Compound & Symmetry & Case & Theory & Result & measured \\
\hline
GaRhYSb$_3$ & I4/mmm, No. 139 & - & r2SCAN+rVV10 & atomic volume 23.0 A^3/atom & - \\
NiGaTe2 & P-6m2 & - & r2SCAN+rVV10 & atomic volume 24.5 A^3/atom & - \\
FePtAl2 & Fm-3m & - & r2SCAN meta-GGA & G 87 GPa; Young's modulus 221 GPa & - \\
ordered Cs$_{0.25}$Rb$_{0.75}$Au & Pmm2, No. 25 & - & HSE06 hybrid DFT & theoretical smallest direct gap 0.24 eV; theoretical band gap with SOC 0.25 eV & - \\
Mn5Ge3 & Pbam & - & r2SCAN meta-GGA & magnetization M 0.00 μB per atom & Mn5Ge3 (P63/mcm): net moment = 1.62 μB/atom (on a bulk sample) \\
In$_3$MnTi$_4$ & P4/mmm, No. 123 & - & r2SCAN meta-GGA & maximum magnetic moment on an individual atom 3.84 μB; spontaneous magnetization 0.07 T; magnitude of the spin polarisation P at the Fermi energy 24 %; energy of the lowest non-ferromagnetic order relative to the ferromagnetic state 63 meV per magnetic atom & - \\
Ga$_2$La$_2$BaAs$_4$ & R$\bar{3}$m, No. 166 & - & r2SCAN meta-GGA & theoretical band gap E$_g$ 0.00 eV & - \\
HfTa2Sn3 & Fmmm & - & r2SCAN meta-GGA & theoretical density 11.81 g/cm^3; formation energy ΔE$_{cp}$ relative to the most competing phases -16 meV/atom; E$_{coh}$ 5.53 eV/atom; density of states at the Fermi level 0.18 per eV per atom & - \\
Au$_2$CuGeP$_2$ & Cc, No. 9 & - & r2SCAN+rVV10 & magnetization M 0.00 μB per atom & - \\
IrN2O7 & P1 & - & r2SCAN+rVV10 & theoretical density 4.52 g/cm^3; formation energy ΔE$_{cp}$ relative to the most competing phases 28 meV/atom; E$_{coh}$ 4.13 eV/atom; density of states at the Fermi level 0.17 per eV per atom & - \\
Ni$_3$MgP$_2$ & Amm2, No. 38 & - & r2SCAN meta-GGA & theoretical density 5.49 g/cm^3; formation energy ΔE$_{cp}$ relative to the most competing phases 49 meV/atom; E$_{coh}$ 4.30 eV/atom; density of states at the Fermi level 0.55 per eV per atom & - \\
AuCAs & P$\bar{3}$, No. 147 & - & r2SCAN+rVV10 & formation energy 0.09 eV/atom & - \\
CsGeS$_{4}$Sc & I222 & - & HSE06 hybrid DFT & theoretical band gap E$_g$ 3.69 eV & - \\
BaGe$_2$P$_2$ & P4$_2$mc, No. 105 & - & r2SCAN meta-GGA & G 35 GPa; Young's modulus 86 GPa & - \\
Rh$_5$Co$_3$ & P6$_3$/mmc, No. 194 & double counting: fixed, bands: r2scan, kelvin: 600 & r2SCAN+DMFT at 600 K with a fixed double counting, paramagnetic & DMFT gap in the paramagnetic phase 0.0 eV; largest screened local moment along one axis from paramagnetic DMFT 0.86 μB; maximum DMFT instantaneous local moment √⟨m_z²⟩ 1.68 μB & - \\
Ir$_2$AsO$_5$ & C2/m, No. 12 & - & r2SCAN+rVV10 & formation energy -0.91 eV/atom & - \\
SrFeSi2O6 & P63/mcm & - & r2SCAN+U & theoretical smallest direct gap 3.26 eV & - \\
Ti$_2$Ag$_2$O$_5$ & C2/m, No. 12 & NSP calculation & r2SCAN meta-GGA & theoretical band gap E$_g$ 1.66 eV & - \\
VSCl & I4$_1$md, No. 109 & - & HSE06 hybrid DFT & theoretical band gap E$_g$ 1.74 eV & - \\
Sc3Ti2Co2Pd13 & P4/mmm & - & r2SCAN meta-GGA & formation energy -0.71 eV/atom & - \\
Fe$_4$MoTa & F$\bar{4}$3m, No. 216 & double counting: fixed, bands: pbesol, kelvin: 600 & PBEsol+DMFT at 600 K with a fixed double counting & spectral weight on magnetic ions normalised to the total at the poorer edge of the DMFT energy gap, assigned 0 if there is no gap or a broad band sets it 0.00 % & - \\
CrMn$_2$TeS$_2$ & Ibam, No. 72 & - & r2SCAN meta-GGA & spin-spiral energy gain over the lowest collinear state 4.3 meV per magnetic atom; spin-spiral rotation angle per unit length 372 ° per nm; spin-spiral period length 2π/q 10 angstrom; spin-spiral turn angle between the closest neighbors that turn, measured from collinear alignment 15 degrees & - \\
ZnMn$_2$C & P6$_3$/mmc, No. 194 & - & r2SCAN meta-GGA & incompressibility 141 GPa & - \\
BiCu$_2$V & I4/mmm, No. 139 & - & r2SCAN+rVV10 & maximum magnetic moment on an individual atom 1.22 μB; spontaneous magnetization 0.00 T; magnitude of the spin polarisation P at the Fermi energy 0.00 % & - \\